First-principles data

At the rMS-RPBEl level, tetragonal VMoPd (space group P4/nmm) shows a volume of 14.6 A^3/atom.
At the PET-OMAD-S (machine-learned potential) level, rhombohedral ordered In0.4Ga0.6As0.4Sb0.6 (space group R3m) (biaxially strained by +0.5% in the (10-10) plane) shows a volume of 28.6 A^3/atom.
At the r2SCAN level, tetragonal AgCuTl2S4 (space group I-42m) shows a volume of 23.9 A^3/atom.
At the N12 level, orthorhombic Ga2AlNP2 (space group Imm2) shows a volume of 16.3 A^3/atom.
At the MACE-MPA-0 (machine-learned potential) level, orthorhombic ordered Sn0.5Ge0.5O2 (space group Pmmm) (+3% uniaxial deformation along [100]) shows a volume of 11.3 A^3/atom.
At the rVV10 level, monoclinic elemental silicon (space group P21/m) shows a volume of 21.3 A^3/atom. In the lab, Si (Fd-3m) shows a volume of 20.02 Å³/atom (298 K, diffraction).
According to r2SCAN0, antiperovskite Ca3SnO (-1.5% uniaxial deformation along [111]) has a volume of 22.1 A^3/atom. As measured, unstrained Ca3SnO (Pm-3m) has a volume of 22.59 Å³/atom (diffraction).
At the vdW-DF-C09 level, monoclinic KLiZnTe2 (space group Cm) shows a volume of 28.8 A^3/atom.